Calculated properties

| formula | symmetry | case | method | remark | result | experiment |
|---|---|---|---|---|---|---|
| ordered Ga₀.₇₅Al₀.₂₅P₀.₂₅As₀.₇₅ | Pmm2, #25 | +1.5% biaxial strain in the (001) plane | r²SCAN+D4 | - | static dielectric constant ε0 12.2 | - |
| Li₃TbBi₂ | P3̄m1, #164 | - | GGA-PBEsol | - | magnetic moment 0.97 μB per atom | - |
| Zr₄N | Cmmm, #65 | - | GGA-PBEsol | - | formation enthalpy -0.78 eV atom⁻¹ | - |
| Au₃GeS₄ | I4̄2m, #121 | - | HSE06 hybrid DFT | - | incompressibility 76 GPa | - |
| CuAgGa₄As₂S₄ | C222, #21 | - | TASK | - | orientationally averaged effective hole mass (harmonic average) 0.401 m_0 | - |
| MgTiPdIn | P4mm, #99 | on the lattice of MgTiCuIn | r2SCAN meta-GGA | - | ab-plane electron-phonon resistivity at 300 K 48.28 μΩ-cm; phonon-limited resistivity along the c axis at 300 K 34.76 μΩ-cm; electron-phonon coupling strength λ 0.628; electron mean free path at 300 K 4.603 nm | - |
| IrIn₂ | Fm3̄m, #225 | - | HSE06 hybrid DFT | - | calculated Eg 0.00 eV | - |
| CaCdSn | P6₃mc, #186 | on the lattice of SrCdSn | vdW-DF-cx | - | average DOS within approximately ±0.2 eV of the Fermi level 0.136 states/eV per atom | - |
| TaIr₃Al₂ | P4/mmm, #123 | - | DFT-LDA | - | formation enthalpy -0.89 eV atom⁻¹ | - |
| WTi₃Si₂Ge₂ | Pmmm, #47 | - | r2SCAN meta-GGA | - | D_calc 7.262 g/cm^3; average nearest-neighbour interatomic distance 2.577 angstrom; unit-cell edge length a 3.561 angstrom; b 4.528 angstrom; cell length c 7.499 angstrom; W-site bond length averaged over the 12 nearest neighbours 2.805 angstrom | - |
| Li₂MgBr₄ | Cmmm, #65 | - | PBE0 | - | average volume per atom 23.8 Å3/atom | - |
| Rh₃PtGa₂ | P3̄m1, #164 | on the lattice of Rh3NiGa2 | HSE06 hybrid DFT | without LO-TO splitting | ω_max(Γ) 271 cm^-1 | - |
| WMoSe4 | Cm | at 6 GPa | HISS | - | calculated minimum direct band gap 1.812 eV | WMoSe4 (alloy, P63/mmc) at ambient pressure: smallest direct gap = 1.6 eV (80 K, reflectance) |
| BaTaNO₂ | P4mm, #99 | - | MS0 | doubtful | orientationally averaged effective hole mass (harmonic average) 1.558 m_0 | - |
| MgCd₂PClI₂ | Pm, #6 | - | EV93 | doubtful | orientationally averaged effective hole mass (harmonic average) 0.511 m_0 | - |
| Mg₂CdTi₃Ru₃Ir₃ | Imm2, #44 | - | r2SCAN meta-GGA | - | D_calc 11.07 g/cm^3; average nearest-neighbour interatomic distance 2.653 angstrom; unit-cell edge length a 4.364 angstrom; b 13.11 angstrom; cell length c 6.213 angstrom; average bond length from Mg to its 8 closest atoms 2.660 angstrom | - |